{"compound": "Ta₃Al", "space_group": "P4/mmm, No. 123", "system": "in the unit cell of V₃Al", "method": "DFT (PBEsol)", "DOS near EF (about ±0.2 eV) [states/eV per atom]": 0.465, "average vF [10⁵ m/s]": 5.509, "G_VRH [GPa]": 136.7, "VRH-averaged elastic modulus E [GPa]": 370.0, "elastic tensor component C11 [GPa]": 574.4, "elastic tensor component C12 [GPa]": 373.3}
{"compound": "monoclinic Cu2SiS3", "space_group": "Cc", "system": "+1.5% biaxial strain in the (001) plane", "method": "r2SCAN meta-GGA", "computed band gap [eV]": 1.6, "observed": "unstrained Cu2SiS3 (Cc): band gap = 2.56 eV (powder)"}
{"compound": "CsAs4N3O6", "space_group": "P6/mmm", "system": "+1.8% shear strain between [1-100] and [11-20]", "method": "PET-OMat-S (machine-learned potential)", "energy relative to the unstrained structure [meV/atom]": 0.624, "shear stress σs [GPa]": 0.573}
{"compound": "Ba₂LaTaO₆", "space_group": "R3̄, No. 148", "system": "-0.75% [11̄00] uniaxial strain", "method": "rSCAN", "remark": "doubtful: the cells may differ in a second way, such as a distortion that only some of them made, so their differences needn't come from the stated change", "computed band gap [eV]": 4.1}
{"compound": "CuAu-ordered copper indium sulfide", "space_group": "P4̄m2, No. 115", "method": "DFT (PBEsol)", "remark": "without LO-TO splitting", "highest-frequency Γ mode without LO–TO splitting [cm⁻¹]": 304, "observed": "CuInS2 (I-42d): highest zone-centre phonon = 328 cm⁻¹ (infrared spectroscopy)"}
{"compound": "nickeline (NiAs)", "space_group": "P63/mmc", "method": "PET-OMat-S (machine-learned potential)", "atomic volume [Å^3/atom]": 14, "observed": "volume = 14.07 Å³/atom (diffraction)"}
{"compound": "Ga₄Al₄Te₃SeS₄", "space_group": "P3m1, No. 156", "system": "-3% [112̄0] uniaxial strain", "method": "rev-vdW-DF2", "remark": "doubtful", "hole conductivity effective mass (directional harmonic mean) [m_0]": 0.257}
{"compound": "MnCo₃Ga₂", "space_group": "P3̄m1, No. 164", "method": "PBEsol+SOC", "DOS near EF (about ±0.4 eV) [states/eV per atom]": 0.679, "largest on-site spin moment [μB]": 2.891, "maximum on-site orbital magnetic moment (absolute value) [μB]": 0.018}
{"compound": "Ti₂Tl₃", "space_group": "Fdd2, No. 43", "method": "r2SCAN meta-GGA", "atomic volume [Å^3/atom]": 21}
{"compound": "Pb₃Hg₂S₄Te", "space_group": "R3m, No. 160", "system": "under 2 GPa pressure", "method": "r2SCAN meta-GGA", "DOS near EF (about ±0.2 eV) [states/eV per atom]": 0.064}
{"compound": "Si₂HCl₅", "space_group": "P2₁/c, No. 14", "system": "under 0.5 GPa pressure", "method": "vdW-DF2", "computed minimum direct energy gap [eV]": 4.675}
{"compound": "Ba₃Hf₂Se₇", "space_group": "I4/mmm, No. 139", "method": "PET-OMat-S (machine-learned potential)", "remark": "without LO-TO splitting", "highest-frequency Γ mode without LO–TO splitting [cm⁻¹]": 214}